Calculated properties

Compound; Symmetry; Case; experiment; Method; Remark; Result
B2 AlRh; Pm-3m, No. 221; at 2.5 GPa; -; r2SCAN; -; "DOS within ~0.2 eV of EF 0.229 states/eV per atom; Fermi-surface average of vF 6.235 10⁵ m/s; Drude ħω_p (rms average over x, y and z) 4.981 eV; ρ × λ (directional average) 17.52 10⁻¹⁶ Ω m²"
C2SiZr; P3m1, No. 156; +2% uniaxial strain along [1-100]; -; PBE; -; mean atomic volume 13.6 A^3/atom
ordered In0.5Al0.5P; P-4m2, No. 115; -; -; PBE; -; mean atomic volume 23.4 A^3/atom
Fe2Ni3Pt3; Cmmm, No. 65; at 20 GPa; -; LDA; -; "DOS within ~0.2 eV of EF 0.992 states/eV per atom; degree of spin polarisation around EF -49.31 %; maximum site-projected spin moment 2.866 μB"
ordered Sn0.875Si0.125C; P3m1, No. 156; -; -; WC; doubtful; DOS within ~0.4 eV of EF 0.193 states/eV per atom
M'-O4TaY; -; +1.6% biaxial strain in the (001) plane, other dimensions held; O4TaY (P2/c): optical gap = 5.1 eV (at an unstated temperature, from absorption and luminescence, on a powder); PBEsol; -; calculated energy band gap 4.08 eV
AlO6Sn2Ta; P4/mmm, No. 123; -; -; PBE; -; calculated min. direct gap 1.123 eV
PbSeSnTe; R3m, No. 160; -2.4% biaxial strain in the (0001) plane; -; PBE; -; "E_strained − E_unstrained 7.486 meV/atom; direction-averaged in-plane stress σip (positive for tension) -1.625 GPa"
ordered Sc0.5Ga0.5N; P-6m2, No. 187; -; -; PET-OMat-S (machine-learned potential); -; formation energy -0.99 eV atom⁻¹
AgCl6Cs2Ga; P-3m1, No. 164; +0.8% uniaxial strain along [0001]; -; PBE; -; lowest q = 0 optical phonon frequency ν_opt (minus sign if imaginary) 32.67 cm-1
WZ AsIn; -; -; AsIn (F-43m): volume = 27.79 Å³/atom (diffraction); r²SCAN+rVV10; -; mean atomic volume 28.2 A^3/atom
GePd2Pt2Si3; Pm, No. 6; +1.5% uniaxial strain along [001]; -; r2SCAN; -; mean atomic volume 15.4 A^3/atom